{"formula": "Cu2FeSnS4", "sg": "I-42m", "case": "(100) surface, 8.1 Å film", "xc": "HSE06 hybrid DFT", "remark": "not the ground state; doubtful", "calculated band gap [eV]": 0.43, "expt.": "bulk Cu2FeSnS4 (I-42m): band gap = 1.3 eV"}
{"formula": "Sc3CuAl2", "sg": "P4/mmm", "case": "(101) surface, 12.3 Å film", "xc": "HISS", "work function [eV]": 3.56}
{"formula": "Nb2WMo", "sg": "P4/mmm", "case": "(110) surface, 6.8 Å film", "xc": "r2SCAN meta-GGA", "density of states within about 0.2 eV of the Fermi level [states/eV per atom]": 1.018}
{"formula": "rhombohedral GeSe", "sg": "R-3m, no. 166", "case": "ultrathin sheet, thickness 1 layer", "xc": "TPSS", "calculated smallest direct gap [eV]": 2.622, "expt.": "GeSe (Pnma): smallest direct gap = 1.52 eV (nanostructure, 4 layers, diffuse reflectance)"}